We ran PET-MAD-S 1.6 (machine-learned potential) on Sc2PBr [P4/mmm, #123] (pressure: 12 GPa) and found that its cell volume per atom is 16.7 Å^3/atom.
We ran SevenNet-0 (machine-learned potential) on Ce2InO2 [I4/mmm, #139] and found that its cell volume per atom is 21.1 Å^3/atom.
When ordered W0.25Mo0.75S2 [Pmm2, #25] is calculated with rev-vdW-DF2, the cell volume per atom is 17.9 Å^3/atom.
When CdZnSSe [R3m] (+0.5% biaxial strain in the (0001) plane) is calculated with Stillinger-Weber (force field), the cell volume per atom is 23.8 Å^3/atom.
We ran PBE+D3(BJ) on InB5N4P2 [Cm, #8] and found that its cell volume per atom is 11.9 Å^3/atom.
When α-cristobalite silicon(IV) oxide [P4_12_12, #92] is calculated with BKS (force field), the cell volume per atom is 13.2 Å^3/atom. Experimentally, it has a volume of 14.27 Å³/atom (diffraction).
We ran r²SCAN on ordered Hf0.75Zr0.25O2 [P1, #1] ((001) in-plane biaxial strain of -0.75%) and found that its cell volume per atom is 11.0 Å^3/atom.
When Hf2TaC3 [C2/m, #12] (C2/m ordered phase, 44% dissimilar pairs) is calculated with r²SCAN, the cell volume per atom is 11.9 Å^3/atom.
We ran PET-OMat-S (machine-learned potential) on Mn2CoNi [Fm-3m, #225] (pressure: 6 GPa) and found that its cell volume per atom is 11.7 Å^3/atom.
We ran PET-OMat-S (machine-learned potential) on Hf2Au [I4/mmm, #139] (-0.75% [100] uniaxial strain) and found that its cell volume per atom is 20.5 Å^3/atom. When unstrained Hf2Au (I4/mmm) is measured, the volume is 20.19 Å³/atom (diffraction).
When EuGe2 [P6/mmm] (+3% biaxial strain in the (0001) plane) is calculated with PET-OMat-S (machine-learned potential), the cell volume per atom is 25.4 Å^3/atom.
When ordered Hf0.5Ti0.5O2 [Pc, #7] is calculated with r²SCAN, the cell volume per atom is 10.7 Å^3/atom.